V-Zn compound V7Zn in R-3m by DFT (r2SCAN) -> volume per atom 13.4 Å^3/atom
millerite (NiS) in R3m by DFT (r2SCAN) -> volume per atom 13.9 Å^3/atom [measured: volume 13.96 Å³/atom (diffraction)]
lithium hafnium tungsten oxide (Li2HfWO6) in R3 by hybrid DFT (HSE06) -> ΔEf -2.63 eV/atom
ordered CuIn0.5Al0.5Se0.5S1.5 in P1 by DFT (r2SCAN) -> volume per atom 20.5 Å^3/atom
Nd-Ni-Ga compound NdNi3Ga2 in P-62m, (10-10) surface plane by DFT (r2SCAN) (remark: on (10−10), S next to Ga and Nd, H to Ni) -> EFS(H2S dissociation, adjacent fragments, r²SCAN) -1.94 eV
bismuth aluminum bromide (Bi5Al3Br12) in R-3c by DFT (r2SCAN) -> ΔEf -0.93 eV/atom
titanium zinc boride (Ti3ZnB4) in P-6m2 by DFT (r2SCAN) -> volume per atom 10.7 Å^3/atom
scandium thallium antimonide (Sc10Tl3Sb3) in P-62m by r2SCAN+rVV10 -> ΔEf -0.71 eV/atom
orthorhombic Co2Si(210) surface, slab: large by RPBE -> DFT-RPBE adsorption energy E_ads of O -0.355 eV
Zr-Cu-In compound Zr5CuIn3 in P-62m, (11-20) surface plane by DFT-PBEsol -> surface energy per unit area 1.76 J/m^2
zirconium aluminum carbide (Zr2Al3C4) in P63/mmc by r2SCAN+rVV10 -> magnetization M 0.00 μB per atom
Bi3SbS6 in P21/m by r2SCAN+rVV10 (remark: no self-trapped carrier was found) -> self-trapping energy of the hole polaron 0.00 eV
Ga2GeO5 in Pnnm, temperature: 1000, phases: crystal by r2SCAN+rVV10 -> volume of the crystal at 1000 K from ab initio molecular dynamics 12.48 Å^3/atom
RbV4O8 in I4/m by DFT (r2SCAN) -> ρ 4.72 g/cm^3, energy relative to competing phases 20 meV per atom, cohesive energy Ec 5.85 eV/atom, total density of states (TDOS) at EF 0.46 per eV per atom
Ni3Si4 in Pnma, (211) surface, no spin by DFT (r2SCAN) -> surface energy per unit area 1.30 J/m^2
CdGa4Sb4Se in Cm by hybrid DFT (HSE06) -> magnetization M 0.00 μB per atom